{"compound": "CdAl₂GeN₄", "space_group": "I4̄, #82", "method": "r2SCANh", "computed direct gap Eg^dir [eV]": 3.16, "crystallographic density Dx [g/cm3]": 5.30}
{"compound": "tetragonal perovskite SrHfO₃", "measured": "SrHfO3 (Pnma): band gap 6.1 eV (film, spectroscopic ellipsometry)", "method": "DFT (PBE)", "computed direct gap Eg^dir [eV]": 4.16}
{"compound": "NaAlTe₂", "space_group": "P4̄m2, #115", "method": "hybrid DFT (HSE06)", "computed direct gap Eg^dir [eV]": 2.04}
{"compound": "LuOF", "space_group": "P42/mmc", "method": "hybrid DFT (HSE06)", "computed direct gap Eg^dir [eV]": 6.82}
{"compound": "BaSrScNbO₆", "space_group": "R3, #146", "method": "hybrid DFT (HSE06)", "computed direct gap Eg^dir [eV]": 4.46, "crystallographic density Dx [g/cm3]": 5.65, "energy relative to competing phases [meV atom⁻¹]": 12}
{"compound": "AgLaF4", "space_group": "I4/mcm", "method": "DFT (r2SCAN)", "computed direct gap Eg^dir [eV]": 3.23}
{"compound": "K₂BeF₄", "space_group": "F4̄3m, #216", "method": "hybrid DFT (HSE06)", "computed direct gap Eg^dir [eV]": 7.62, "crystallographic density Dx [g/cm3]": 2.52, "energy relative to competing phases [meV atom⁻¹]": 279}
{"compound": "LiAgMgS₂", "space_group": "P2/m, #10", "method": "DFT (PBE)", "computed direct gap Eg^dir [eV]": 2.19}
{"compound": "Mn₂InAsTe", "space_group": "I4mm, #107", "method": "hybrid DFT (HSE06)", "computed direct gap Eg^dir [eV]": 1.33}
{"compound": "CuGaCl₄", "space_group": "P4̄2c, #112", "method": "hybrid DFT (HSE06)", "computed direct gap Eg^dir [eV]": 3.83, "crystallographic density Dx [g/cm3]": 2.81, "energy relative to competing phases [meV atom⁻¹]": -43}
{"compound": "LaHCl2", "space_group": "P63/mmc", "method": "r2SCAN+rVV10", "computed direct gap Eg^dir [eV]": 4.83}
{"compound": "CsSr2ReO6", "space_group": "Pc", "method": "hybrid DFT (HSE06)", "computed direct gap Eg^dir [eV]": 3.47}
{"compound": "Ca5Y4O11", "space_group": "C2/m", "method": "hybrid DFT (HSE06)", "computed direct gap Eg^dir [eV]": 5.21}
{"compound": "AlNbO₄", "space_group": "F4̄3m, #216", "method": "hybrid DFT (HSE06)", "computed direct gap Eg^dir [eV]": 6.58}
{"compound": "CoIr2S4", "space_group": "Fd-3m", "method": "DFT (r2SCAN)", "computed direct gap Eg^dir [eV]": 0.70}
{"compound": "KH₂PO₄", "space_group": "Cm, #8", "measured": "KH2PO4 (I-42d): density 2.34 g/cm³ (single crystal, 293 K); KH2PO4 (tetragonal paraelectric, I-42d): band gap 7.6 eV", "method": "r2SCAN0", "computed direct gap Eg^dir [eV]": 8.60, "crystallographic density Dx [g/cm3]": 2.24, "energy relative to competing phases [meV atom⁻¹]": 27}
{"compound": "PbHfF₆", "space_group": "P2₁/m, #11", "method": "hybrid DFT (HSE06)", "computed direct gap Eg^dir [eV]": 7.09}
{"compound": "CsRb2AuBr4", "space_group": "I4/mmm", "method": "r2SCAN+rVV10", "computed direct gap Eg^dir [eV]": 3.03}
{"compound": "BaSiB₂Te₆", "space_group": "P1, #1", "method": "HSEsol", "computed direct gap Eg^dir [eV]": 2.05, "crystallographic density Dx [g/cm3]": 5.64}
{"compound": "MgAl₂Se₄", "space_group": "P3̄m1, #164", "method": "HSEsol", "computed direct gap Eg^dir [eV]": 0.50, "crystallographic density Dx [g/cm3]": 4.05}
{"compound": "RbDySe₂", "space_group": "R3̄m, #166", "method": "hybrid DFT (HSE06)", "remark": "4f levels left out", "computed direct gap Eg^dir [eV]": 3.57}
{"compound": "NaNiO₂", "space_group": "P2/c, #13", "method": "r2SCAN+U", "computed direct gap Eg^dir [eV]": 1.03}
{"compound": "CsNF6", "space_group": "R-3m", "method": "hybrid DFT (HSE06)", "computed direct gap Eg^dir [eV]": 4.68}
{"compound": "ZnSO4·H2O", "space_group": "C2/c", "method": "hybrid DFT (HSE06)", "computed direct gap Eg^dir [eV]": 6.63}
{"compound": "NaLu₂CuS₄", "space_group": "C2/m, #12", "method": "hybrid DFT (HSE06)", "computed direct gap Eg^dir [eV]": 0.96}
{"compound": "BaNiO3", "space_group": "Pnma", "system": "no spin", "method": "DFT (PBE)", "computed direct gap Eg^dir [eV]": 1.27}
{"compound": "spinel ZnAl₂Se₄", "measured": "ZnAl2Se4 (I-4): band gap 3.52 eV (13 K, optical energy gap)", "method": "hybrid DFT (HSE06)", "computed direct gap Eg^dir [eV]": 2.58}
{"compound": "Na₂Be₂Si₃O₉", "space_group": "Pnma, #62", "method": "DFT (r2SCAN)", "computed direct gap Eg^dir [eV]": 5.32}
{"compound": "AlBO3", "space_group": "C2/c", "method": "DFT (PBE)", "computed direct gap Eg^dir [eV]": 6.45}
{"compound": "Li₅Cu₃S₄", "space_group": "Pm, #6", "method": "r2SCANh", "computed direct gap Eg^dir [eV]": 2.48, "crystallographic density Dx [g/cm3]": 3.56, "energy relative to competing phases [meV atom⁻¹]": 20}
{"compound": "Co5O8H2", "space_group": "P2/m", "method": "r2SCAN+U", "computed direct gap Eg^dir [eV]": 2.46}
{"compound": "BaTiO3", "space_group": "Cmc21", "measured": "BaTiO3 (tetragonal, P4mm): smallest direct gap 3.13 eV (single crystal, 298 K, from k^2 extrapolation, optical absorption edge)", "method": "DFT (r2SCAN)", "computed direct gap Eg^dir [eV]": 2.56}